With PBEsol, we obtain for AgBSi (space group P6$_3$/mmc) a mean atomic volume of 13.7 Å^3/atom.
Calculations on HfTiVN$_3$ (space group P3m1) with PBEsol yield a mean atomic volume of 9.7 Å^3/atom.
Calculations on HfZr2GeO8 (space group P-4m2) with SevenNet-l3i5 (machine-learned potential) yield a mean atomic volume of 11.4 Å^3/atom.
Calculations on SnGe$_2$SiO$_8$ (space group Imm2) with rigid-ion Morse (force field) yield a mean atomic volume of 9.8 Å^3/atom.
With PBE+D3(BJ), we obtain for ZrPtS$_4$ (space group P2/m) (-1% (100) biaxial strain) a mean atomic volume of 19.4 Å^3/atom.
With vdW-DF-C09, we obtain for GaBNSb (space group R3m) a mean atomic volume of 15.4 Å^3/atom.
Calculations on ordered Sn$_{0.5}$Ge$_{0.5}$C$_7$ (space group P$\bar{4}$m2) (-0.5% (001) biaxial strain) with r2SCAN yield a mean atomic volume of 7.6 Å^3/atom.
Calculations on LiWO$_3$ (space group R$\bar{3}$c) with r²SCAN+D3(BJ) yield a mean atomic volume of 10.3 Å^3/atom.
With r²SCAN+rVV10, we obtain for Hf$_3$NbO$_8$ (space group P$\bar{4}$m2) a mean atomic volume of 10.8 Å^3/atom.
With vdW-DF-cx, we obtain for GaAlNP (space group P3m1) a mean atomic volume of 15.9 Å^3/atom.
Calculations on CdZnHg2Te4 (space group P-42m) (+3% uniaxial strain along [001]) with PBEsol yield a mean atomic volume of 33.0 Å^3/atom.
With PBE, we obtain for TiO$_2$ (space group Pnma) a mean atomic volume of 17.0 Å^3/atom. Experimentally, TiO2 (P42/mnm) has a volume of 10.41 Å³/atom (diffraction).
Calculations on ordered Ge$_{0.2}$Sn$_{0.8}$ (space group R$\bar{3}$m) (-1.2% [010] uniaxial strain) with PBEsol yield a mean atomic volume of 32.3 Å^3/atom.
With r2SCAN, we obtain for S (space group P3$_2$21) (remark: doubtful: it relaxed to a cell whose proportions differ from the given one's by over 8%) a mean atomic volume of 27.4 Å^3/atom. Experimentally, S (Fddd) has a volume of 26.15 Å³/atom (293 K, diffraction).
Calculations on BaSnCO (space group P3m1) (at 4 gigapascals) with SevenNet-0 (machine-learned potential) yield a mean atomic volume of 19.4 Å^3/atom.
With rVV10, we obtain for ordered SnS$_{0.5}$Se$_{0.5}$ (space group Pmn2$_1$) (at 2 gigapascals) a mean atomic volume of 25.9 Å^3/atom.
With PET-OMat-S (machine-learned potential), we obtain for FePtGe2 (space group P21) (-1.2% biaxial strain in the (001) plane) a mean atomic volume of 14.7 Å^3/atom.
Calculations on NbSiC$_2$ (space group P3m1) (ordering with P3m1 symmetry, 38% of pairs unlike) with PET-OMAD-S (machine-learned potential) yield a mean atomic volume of 12.2 Å^3/atom.
Calculations on HfNbCr$_2$Mo$_4$ (space group P4/mmm) with PBEsol yield a mean atomic volume of 15.0 Å^3/atom.
Calculations on Sn (space group Ia-3) with GFN1-xTB (tight binding) yield a mean atomic volume of 30.0 Å^3/atom. In the lab, Sn (I41/amd) shows a volume of 27.05 Å³/atom (diffraction).
Calculations on ScPb$_2$TaO$_6$ (space group Amm2) (-1% [001] uniaxial strain) with MACE-MPA-0 (machine-learned potential) yield a mean atomic volume of 14.2 Å^3/atom.
Calculations on GaAlNSb (space group R3m) (at 8 gigapascals) with PBE+D3(BJ) yield a mean atomic volume of 16.2 Å^3/atom.
With PBEsol, we obtain for Pb$_2$ZrNbO$_6$ (space group P4/mmm) a mean atomic volume of 13.7 Å^3/atom.
Calculations on Pd3Cu (space group Cmmm) with PBEsol yield a mean atomic volume of 13.9 Å^3/atom.